crystal & symmetry & case & method & result & measured \\
\hline
Li2CoFeF7 & No. 74 & - & r2SCAN meta-GGA & max. atomic spin moment ms 4.270 Bohr magnetons & - \\
RbOs2O6 & No. 227 & - & r²SCAN+rVV10 & DOS within ~0.4 eV of EF 0.590 states/eV per atom & - \\
ordered Ba2NCl0.2Br0.8 & No. 166 & +1.5% axial strain in the [11-20] direction & DFT (PBEsol) & volume 28.6 Å3/atom & - \\
tetragonal hafnium(IV) oxide & - & - & PBE0 & calculated min. direct gap 7.147 eV & HfO2 (phase not stated): smallest direct gap 5.9 eV \\
TiWN & No. 156 & -3% axial strain in the [0001] direction & PET-OMAD-S (machine-learned potential) & total energy per atom referenced to zero strain 10.48 meV atom⁻¹; uniaxial normal stress (compression negative) -9.390 GPa & - \\
Ru2IrNiSi8 & No. 10 & -0.5% biaxial strain parallel to (001) & DFT (PBEsol) & DOS within ~0.4 eV of EF 0.418 states/eV per atom; total energy per atom referenced to zero strain 0.303 meV atom⁻¹; direction-averaged in-plane stress σip (positive for tension) -0.592 GPa & - \\
silver chromium diselenide & No. 160 & - & PBE+U & net magnetic moment μ 0.75 μB/atom & saturation moment per atom 0.7 μB (hexagonal delafossite-type, polar R3m, single crystal, in a saturating field, pulsed-field magnetization) \\
ordered Sc0.25Ga0.25Al0.5N & No. 8 & - & HSE06 hybrid DFT & calculated bandgap 4.37 eV & - \\
Zr3Se4S2 & - & sheet & DFT (PBEsol) & calculated min. direct gap 1.204 eV & - \\
Mg8GdIn4 & No. 12 & - & PBE+U & volume 23.9 Å3/atom & - \\
VGe3 & No. 223 & +1.5% axial strain in the [111] direction & r2SCAN meta-GGA & net magnetic moment μ 0.48 μB/atom & - \\
Ti4CdSnC2 & P-6m2 & - & DFT-LDA & mass density 6.532 g/cc; average nearest-neighbor distance 2.306 angstrom; cell parameter a 3.082 angstrom; unit-cell parameter c 13.80 angstrom; ⟨d⟩ from the Ti site to its 3 NNs 2.095 angstrom & - \\